{"formula": "CsPbCl3", "sg": "R3m", "case": "+1% biaxial strain in the (0001) plane, other dimensions held", "xc": "r²SCAN", "calculated band gap [eV]": 2.40}
{"formula": "cubic InF₃", "sg": "Pm3̄m, no. 221", "case": "-1% isotropic strain within the (110) plane", "xc": "MACE-MPA-0+D3(BJ) (machine-learned potential)", "energy relative to the unstrained cell [meV/atom]": 1.324, "mean in-plane stress, positive in tension [GPa]": -1.169}
{"formula": "trigonal ordered Cd₀.₂₅Zn₀.₇₅S", "sg": "P3m1, no. 156", "xc": "GGA-PBEsol", "volume [Å³ per atom]": 20.5}
{"formula": "InTe-II", "case": "P = 4 GPa", "xc": "AM05", "density of states within about 0.2 eV of the Fermi level [states/eV per atom]": 0.412}
{"formula": "orthorhombic LiInSeTe", "sg": "I2₁2₁2₁, no. 24", "xc": "LDA", "hole mass (harmonic mean over directions) [m_e]": 0.358}
{"formula": "orthorhombic Ba₂ZnSb₂", "sg": "Ibam, no. 72", "case": "+1% isotropic strain within the (001) plane", "xc": "GGA-PBEsol", "energy relative to the unstrained cell [meV/atom]": 1.676, "mean in-plane stress, positive in tension [GPa]": 0.786}
{"formula": "monoclinic Li₂CO₃", "case": "-2.25% (100) biaxial strain, out-of-plane dimension fixed", "xc": "HSE06@PBE", "calculated smallest direct gap [eV]": 7.418, "observed": "unstrained Li2CO3 (C2/c): optical gap 7.5 eV (roughly, between 7.1 and 7.6 eV by the onset's assumed shape, at 295 K, by reflection electron energy loss spectroscopy)"}
{"formula": "tetragonal ordered Sc₀.₅In₀.₅N", "sg": "P4/mmm, no. 123", "case": "P = 3 GPa", "xc": "GGA-PBE", "calculated smallest direct gap [eV]": 0.804}
{"formula": "tetragonal CuGe₂Zn₃O₆", "sg": "P4mm, no. 99", "case": "P = 1.5 GPa", "xc": "GGA-PBEsol", "remark": "doubtful", "density of states within about 0.4 eV of the Fermi level [states/eV per atom]": 0.157}
{"formula": "monoclinic ZnGeN₂", "sg": "P2₁/c, no. 14", "case": "+2% strain along [100], no Poisson relaxation", "xc": "PET-MAD-S 1.6 (machine-learned potential)", "energy relative to the unstrained cell [meV/atom]": 3.503, "uniaxial stress, positive in tension [GPa]": 4.671}
{"formula": "Sn4GeSi3", "sg": "Pm", "case": "-3% uniaxial strain along [010]", "xc": "GGA-PBE", "volume [Å³ per atom]": 28.0}
{"formula": "monoclinic MgSiO₃", "sg": "C2/m, no. 12", "xc": "GGA-PBEsol", "mean electron effective mass [electron masses]": 0.39}
{"formula": "cubic CdNiS₂", "sg": "Fd3̄m, no. 227", "xc": "GGA-PBE", "remark": "doubtful: it includes the strain energy of another functional's geometry", "formation energy [eV per atom]": -0.23}
{"formula": "trigonal HfTe₂", "sg": "P3̄m1, no. 164", "xc": "LDA", "density of states within about 0.2 eV of the Fermi level [states/eV per atom]": 0.293}
{"formula": "monoclinic Nb₄Zr₂C₃", "sg": "C2/m, no. 12", "xc": "PET-OMAD-S (machine-learned potential)", "lowest optical phonon at the zone centre (negative if imaginary) [cm⁻¹]": 122.5}
{"formula": "TaVB2", "sg": "R-3m", "case": "on the lattice of TaVC2", "xc": "GGA-PBE", "density of states within about 0.2 eV of the Fermi level [states/eV per atom]": 0.229, "mean Fermi velocity [10⁵ m/s]": 4.950}
{"formula": "beta-NiZn", "sg": "Pm3̄m, no. 221", "xc": "vdW-DF-cx", "volume [Å³ per atom]": 11.4, "observed": "volume 12.30 Å³/atom (diffraction)"}
{"formula": "WTi2SnS8", "sg": "C2/m", "xc": "GFN1-xTB (tight binding)", "remark": "without LO-TO splitting", "highest zone-center phonon frequency [cm⁻¹]": 369}
{"formula": "hexagonal HfWN₂", "sg": "P6̄, no. 174", "xc": "GGA-PBE", "lattice constant a [Å]": 5.253, "lattice constant c [Å]": 5.856, "density [g/cm³]": 13.89, "mean distance to the nearest neighbour [Å]": 2.101, "shortest distance from W to its first shell of neighbours [Å]": 2.017, "longest distance from W to its first shell of neighbours [Å]": 2.156}
{"formula": "trigonal InGa₃Te₂Se₂", "sg": "P3m1, no. 156", "xc": "PBE+D3(BJ)", "formation energy [eV per atom]": -0.37}
{"formula": "trigonal ordered Ge₀.₂₅Si₀.₇₅O₂", "sg": "P321, no. 150", "case": "P321 configuration, 12% heteroatomic pairs", "xc": "LAK", "remark": "doubtful: it includes the strain energy of another functional's geometry", "energy relative to the P3 order [meV/atom]": -4.982}
{"formula": "SnSiO4", "sg": "Pc", "case": "+1.5% biaxial strain in the (001) plane", "xc": "r²SCAN", "longest distance from O to its first shell of neighbours [Å]": 1.628, "strain normal to the (001) plane [%]": -0.693}
{"formula": "cubic W₁₅Co", "sg": "Pm3̄m, no. 221", "xc": "r²SCAN", "net magnetic moment [μB per atom]": 0.13}
{"formula": "orthorhombic Ba₂OCl₂", "sg": "Cmmm, no. 65", "xc": "mBJ", "remark": "doubtful", "hole mass (harmonic mean over directions) [m_e]": 5.091}